Computed values

r2SCAN+rVV10 gives rhombohedral RbK2Ag3Sb2 [R-3m, #166] a bulk modulus of 24 GPa.
r2SCAN predicts that hexagonal BaCoSbH2 [P63/mmc, #194] has a formation energy of -0.46 eV per atom.
r2SCAN, with a core hole gives MgAl2SiN4 [Pmn21] (element: N) a mean N 1s binding energy with a core hole of 394.93 eV and a range of the N 1s binding energies over the sites of 0.19 eV.
r2SCAN predicts that LiNiO2 [C2/m] has a volume of 8.3 Å³ per atom.
r2SCAN gives orthorhombic ZrCuSn [Pnma, #62] a shear modulus of 57 GPa and a Young's modulus of 149 GPa.
r2SCAN gives half-Heusler ZrNiSn [F-43m] a volume of 19.1 Å³ per atom. Measurements on it find a volume of 19.04 Å³/atom (diffraction).
r2SCAN gives the (110) orthorhombic MgMo2O5 surface [Cmcm, #63] a surface energy of 0.77 J/m².
r2SCAN predicts that monoclinic Sc2V2C3 [C2/m, #12] has a density of 4.40 g/cm³, an energy above competing phases of -10 meV/atom, a cohesive energy of 6.41 eV/atom and a states at Fermi level of 0.52 per eV per atom.
r2SCAN gives tetragonal Ba2OTe [P4/nmm, #129] a volume of 37.1 Å³ per atom. In the lab, Ba2OTe (P4/nmm) shows a volume of 31.49 Å³/atom (200 K, diffraction).
r2SCAN predicts that orthorhombic AsPO5 [P212121, #19] has a net magnetic moment of 0.00 μB per atom.
r2SCAN gives tetragonal Zn2VO4 [P4122, #91] a density of 5.53 g/cm³, an energy above competing phases of 23 meV/atom and a cohesive energy of 4.76 eV/atom. In the lab, Zn2VO4 (Fd-3m) shows a density of 5200 kg/m³, or 5.2 g/cm³.
HSE06+MBD predicts that orthorhombic silicon ditelluride [Ibam, #72] (scheme: MBD, parts: chains) has a binding energy of chains in HSE06+MBD of 108 meV/Å.
derived from DFT (r2SCAN) predicts that tetragonal BeSiP2 [I-42d, #122] has a band gap of the r2SCAN run from which G0W0 starts of 1.46 eV.
AFQMC on cohesion (against r2SCAN) predicts that trigonal BaSn2Br6 [P-31m, #162] has a correction by AFQMC to the cohesive energy of 0.12 eV per atom.
HSE06 predicts that orthorhombic Al2SnO5 [Pnnm, #58] has a theoretical least direct gap of 4.43 eV, a density of 4.20 g/cm³ and an energy above competing phases of 199 meV/atom.
r2SCAN predicts that orthorhombic Fe14AlGe [Cmmm, #65] has a largest atomic moment of 2.85 μB, a magnetisation of 2.19 T, a size of the spin polarisation at Fermi level of 34 % and a lead of parallel spins over the best other order of 48 meV per magnetic atom.